## GaS (Pnnm), (1 0 0)-oriented surface, 10.4 Å film
HSE06 results
E$_{vac}$ − E$_{VBM}$: 6.1 eV
experimental value: GaS (P63/mmc): ionisation energy 6.5 eV (ultraviolet photoemission in ultrahigh vacuum)

## Bi$_2$AuRb$_2$Cs$_3$ (R$\bar{3}$m), (10$\bar{1}$0)-oriented surface, 5.5 Å film
PBEsol results
E$_{vac}$ − E$_{VBM}$: 1.8 eV

## VMgI$_4$, neutral vacant I site (next to 2 Mg and 1 V) in a sheet, 36-atom cell
PBEsol results
E$_{vac}$ − E$_{VBM}$: 3.9 eV

## HgCd$_4$S$_3$Se$_2$ (Imm2), (0 1 0)-oriented surface, 10.5 Å film
PBEsol results
E$_{vac}$ − E$_{VBM}$: 5.7 eV

## HgAg$_2$SiSe$_3$Te (Cm), (0 1 0)-oriented surface, 16.7 Å film
r2SCAN+SOC results
E$_{vac}$ − E$_{VBM}$: 5.7 eV

## YS2 (P21/c), (001) surface, 15.4 Å film
PBEsol results
E$_{vac}$ − E$_{VBM}$: 5.2 eV

## RhSbS (P2$_1$3), (0 0 1)-oriented surface, 12.0 Å film
r2SCAN+rVV10 results
E$_{vac}$ − E$_{VBM}$: 5.1 eV

## Bi$_2$Mg$_3$, thin (0001)-oriented layer, about 14 Å thick
PBEsol results
E$_{vac}$ − E$_{VBM}$: 5.1 eV

## ScInO$_3$ (R3m), (11$\bar{2}$0)-oriented surface, 6.8 Å film
LDA results
E$_{vac}$ − E$_{VBM}$: 6.3 eV

## YCuOSe (P4/nmm), (100) surface, 3.8 Å film
HISS results
E$_{vac}$ − E$_{VBM}$: 5.0 eV

## HfTeSe$_4$ (C2/m), isolated sheet, 1 layer
HSE03+SOC results
E$_{vac}$ − E$_{VBM}$: 5.8 eV

## HgBeS$_2$ (Pmn2$_1$), (0 1 0)-oriented surface, 15.3 Å film
HSE06 results
E$_{vac}$ − E$_{VBM}$: 6.0 eV